First-principles data

formula & symmetry & system & method & result & experimental value \\
\hline
CoGaAl & P4$_{2}$/mmc & - & LAK & density of states within about 0.2 eV of the Fermi level 0.434 states/eV per atom & - \\
Y2FeC & Immm & -1% biaxial strain in the (001) plane & SOGGA & volume 20 Å³/atom & - \\
Cs$_{2}$ZrClBr$_{5}$ & I4mm & - & PET-MAD-S 1.6 (machine-learned potential) & bulk modulus 11 GPa & - \\
LiCrO$_{2}$ & C2/m & - & HSE06 & largest spin moment on one atom 2.818 μB & LiCrO2 (R-3m): ordered moment 2.68 μB (for Cr, give or take 0.13) \\